| Crystal | Symmetry | Case | Functional | Remark | Result | experiment |
|---|---|---|---|---|---|---|
| Ba2ZnN2 | I4/mmm | - | DFT (PBEsol) | - | calculated minimum direct band gap 0.442 eV | - |
| HCl | Pnma | at 1.5 GPa | rev-vdW-DF2 | - | atomic volume 15.9 Å3/atom | HCl (Cmc21) at ambient pressure: volume = 19.77 Å³/atom (diffraction) |
| C24H22N2O4 | P-1 | at p = 1.5 GPa | r2SCAN+D3(BJ) | without LO-TO splitting | highest Γ-point phonon frequency 3261 cm-1 | - |
| Ag2Fe2TiSe6 | P-31m | - | DFT (PBEsol) | - | atomic volume 19.1 Å3/atom | - |
| Co8InSiAl6 | Fmmm | spin polarisation off | DFT (PBEsol) | - | DOS within ~0.4 eV of EF 0.600 states/eV per atom; total energy with respect to the ferromagnetically initialised solution 1.48 meV per Co atom | - |
| GaBiSe2 | R-3m | - | r2SCAN meta-GGA | - | formation energy per atom -0.34 eV atom⁻¹ | - |
| MnAuIn | I4mm | - | DFT-LDA | doubtful: it includes the strain energy of another functional's geometry | formation energy per atom 0.15 eV atom⁻¹ | - |
| MgNiAg4Si2S8 | Amm2 | - | HSE06 hybrid DFT | - | highest spin magnetic moment among all atomic sites 1.555 μ_B | - |
| ScGaN2 | R-3m | - | PET-MAD-S 1.6 (machine-learned potential) | - | formation energy per atom -1.20 eV atom⁻¹ | - |
| Y6Al3O2 | I4/mmm | - | SevenNet-l3i5 (machine-learned potential) | - | atomic volume 23.7 Å3/atom | - |
| MgZn6S6Se | R3m | +1% (0001) biaxial strain | PBEsol+D3 | - | calculated minimum direct band gap 1.755 eV | - |
| Pt2Pd3Ni3 | Pmmm | - | DFT-LDA | - | net magnetization 0.42 Bohr magnetons per atom | - |
| Ca2Rh3P | R-3m | - | MS0 | - | DOS within ~0.2 eV of EF 0.472 states/eV per atom | - |
| Pt5Cu | P4/mmm | - | DFT-LDA | - | DOS within ~0.2 eV of EF 1.438 states/eV per atom | - |
| Ba2FeF6 | I4/mmm | spins antiparallel between neighbouring (110) planes | r2SCAN meta-GGA | - | density ρ 5.397 g/cc; mean nearest-neighbour distance 2.269 Å | - |
| C16H12N2O8PtS4 | P-1 | at p = 6 GPa | TM | doubtful | harmonic average of the effective mass of holes over crystal directions 7.966 m_e | - |
| Ta7Pt | I4/mmm | - | DFT (PBEsol) | - | DOS within ~0.2 eV of EF 0.686 states/eV per atom | - |
| β-germanium nitride | P6_3/m | +2.4% shear deformation between [1-100] and [11-20] | r2SCAN meta-GGA | - | calculated band-gap energy 2.59 eV | - |
| Gd2Ni2In | P4/mbm | - | DFT (PBEsol) | - | atomic volume 19.5 Å3/atom | - |
| YLuSb | P4/nmm | - | PET-MAD-S 1.6 (machine-learned potential) | - | atomic volume 27.4 Å3/atom | - |
| W6IrRh | Pm-3 | - | DFT (PBEsol) | - | lowest q = 0 optical phonon frequency ν_opt (minus sign if imaginary) 85.30 cm-1 | - |
| KSrHfNbO6 | F-43m | - | SOGGA11 | - | formation energy per atom -2.55 eV atom⁻¹ | - |
| SiSn | P3m1 | -0.75% biaxial strain in the (0001) plane | PET-MAD-S 1.6 (machine-learned potential) | - | atomic volume 27.1 Å3/atom | - |
| Pb6S5Se | C2/m | under uniaxial strain of +1.6% in the [100] direction | SevenNet-l3i5 (machine-learned potential) | - | atomic volume 27.7 Å3/atom | - |
| YSiGe | P6_3/mmc | - | r2SCAN+SOC | doubtful | DOS within ~0.2 eV of EF 0.478 states/eV per atom | - |
| Mg2Hg2S3Te | Pmmm | - | DFT (PBEsol) | - | formation energy per atom -0.64 eV atom⁻¹ | - |
| CaMnTeSO8 | P3m1 | in the CaMgTeSO8 lattice | r2SCAN meta-GGA | - | electron effective mass m* 0.53 m_e | - |
| Mo4Ru5Al | P4/mmm | - | vdW-DF-cx | - | DOS within ~0.2 eV of EF 0.975 states/eV per atom | - |
| PuNTe | P4/nmm | +3% equibiaxial strain in (001), other strain components zero | DFT-LDA | - | net magnetization 1.17 Bohr magnetons per atom | - |
| Au2HgSiSe4 | Pmn21 | - | HSE06 hybrid DFT | - | calculated minimum direct band gap 1.560 eV; median energy of optical transitions 5.013 eV | - |
| SrAs2Se3S | P1 | ordered, space group P1, 59% unlike pairs | SCAN | doubtful: it includes the strain energy of another functional's geometry | configurational energy relative to the ordered P1 structure containing 54% unlike pairs 20.41 meV per atom | - |
| SrSnO3 | Imma | - | LMBJ | - | electron effective mass m* 0.37 m_e | - |